DFT results

compound  space group  case  method  result  experiment
orthorhombic GaCuSeTe  I2₁2₁2₁, orthorhombic  -  GGA-PBE  computed widest DOS gap near the Fermi level EF 0.310 eV; computed HOMO-LUMO gap 0.310 eV  GaCuSeTe (I-42d): band gap 1.5 eV (film, optical transmittance and reflectance)
SnGe2O6  C2/c  Ga substituting for Sn, 1 in 4  r²SCAN  substitution energy 1.9 eV  -
PdSn4  Ccce  -  BLYP  ΔEf 0.0 eV/atom  formation enthalpy -135 kJ/mol
trigonal MoTiC  P3m1, trigonal  -  SCAN  DOS near EF (about ±0.4 eV) 0.520 states/eV per atom  -
tetragonal YGdN₂  P4/mmm, tetragonal  -  GGA-PBEsol  atomic volume 15 Å³ per atom  -
rhombohedral potassium niobium oxide  -  -  HSE  computed band-gap energy 3.8 eV  -
rhombohedral GaAl₃O₆  R3, rhombohedral  Ti_{Ga} center, on 1 of 4 sublattice sites  r²SCAN  cell spin magnetic moment 1 Bohr magnetons; largest atomic spin magnetic moment 0.905 Bohr magnetons  -
rhombohedral Al₃GaMg₂O₈  R3̄m, rhombohedral  Ge_{Al} center, on 1 of 6 sublattice sites  r²SCAN  substitution energy 6.5 eV  -
Hf2ZrCN  R3m  O substituting for N, 1 in 7  GGA-PBE  unit-cell parameter a 3.281 Å; unit-cell edge length c 23.58 Å; mean distance between the dopant and its 6 nearest neighbours 2.335 Å; atomic volume change ΔΩ/Ω0 -0.145 %  -
monoclinic Sn₃Ge₄Si₃  Cm, monoclinic  -  LDA  atomic volume 24 Å³ per atom  -
face-centered cubic copper  -  (001) slab, film thickness 9.1 Å  GGA-PBEsol  computed band-gap energy 0.0 eV  bulk Cu (Fm-3m): band gap 0 eV (a metal, no gap)
orthorhombic palladium monosilicide  -  -  GGA-PBEsol  ΔEf -0.6 eV/atom  formation enthalpy -54 kJ/mol, or -0.28 eV/atom